formula	space group	functional	result	observed
monoclinic Cs₃Pm₂DySe₆	C2/m	r²SCAN+rVV10 shifted to the HSE06 gap	refractive index at 589 nm (perpendicular to the ab plane) 2.36; refractive index at 589 nm (along a) 2.48; refractive index at 589 nm (along b) 2.48	-
orthorhombic CaZn₅Ga₂	Immm	r2SCAN	mean Bader basin volume (Ca) 14.6 Å³; mean Bader basin volume (Zn) 17.0 Å³; mean Bader basin volume (Ga) 19.8 Å³	-
C16H16CuN2O5	P-1	HSE06	theoretical least direct gap 3.83 eV	-
tetragonal MgMnCu₄In₂	P4/mmm	r2SCAN	quadrupole coupling size (Mn) 3.08 MHz; highest NQR line (Mn) 0.923 MHz; field gradient Vzz (Cu) 0.66 ×10²¹ V/m²; field gradient's asymmetry (Cu) 0.65; quadrupole coupling size (Cu) 3.53 MHz; highest NQR line (Cu) 1.88 MHz	-
rhombohedral TaVF₆	R-3m	r²SCAN+U	gap slope with pressure 13.6 meV/GPa; theoretical gap slope with log volume -1.06 eV; theoretical least direct gap slope with log volume -1.81 eV; log moment slope with log volume 0.23; hydrostatic bulk modulus 78.3 GPa	-
Sr(SeH)I	P63mc	r²SCAN+rVV10	mean Bader charge (Sr) 1.56 e; mean Bader charge (H) -0.06 e; mean Bader charge (Se) -0.72 e; mean Bader charge (I) -0.79 e	-
rhombohedral YPdAl₄Ge₂	R-3m	r2SCAN	field gradient Vzz (Ge) -1.67 ×10²¹ V/m²; field gradient's asymmetry (Ge) 0.00; quadrupole coupling size (Ge) 7.91 MHz; highest NQR line (Ge) 1.32 MHz	-
orthorhombic PbHfO₃	Pbam	r2SCAN	theoretical least direct gap with spin-orbit coupling 2.92 eV	band gap = 3.4 eV (perovskite, optical measurement)
triclinic C₁₂H₁₈BBrN₃P	P-1	r²SCAN+rVV10	electron density of states mass 13 m_e; effective density of conduction states at 300 K 1.1e+21 per cm³; distance to the next conduction band 0.06 eV; hole mass 46 m_e; hole density of states mass 13 m_e; effective density of valence states at 300 K 1.1e+21 per cm³	-
monoclinic Li₃Y₂TiS₆	C2/m	r2SCAN	hole mass (along b) 2.2 m_e; hole mass (at 8° from [101]) 15 m_e	-
Y2CoGa3	Cm	r2SCAN	shear modulus 54.3 GPa; Young's modulus 133 GPa; Poisson ratio 0.22; density 6.33 g/cm³; hydrostatic bulk modulus 78.8 GPa; universal anisotropy index 0.23	-
monoclinic SrPaBr₆	C2/c	HSE06	theoretical least direct gap 3.34 eV	-
BaCa2MgSe4	Cmcm	r²SCAN+rVV10	mean electron effective mass 0.46 m_e	-
orthorhombic Cu₁₁Mg₄O₁₅	Pmm2	r²SCAN+U	energy above hull 34 meV/atom; density 5.78 g/cm³	-
monoclinic Y₈Ag₂Ga	C2/m	r2SCAN	plasma frequency 1.52 eV; rms Fermi velocity 2.06 ×10⁵ m/s; resistivity times mean free path 46.8 ×10⁻¹⁶ Ω m²; lowest plasma frequency 1.43 eV; highest plasma frequency 1.64 eV; resistivity times mean free path along best axis 42.6 ×10⁻¹⁶ Ω m²	-
CrIrPd2	P4/mmm	r2SCAN	mean Bader basin volume (Cr) 9.9 Å³; mean Bader basin volume (Ir) 17.7 Å³; mean Bader basin volume (Pd) 15.0 Å³	-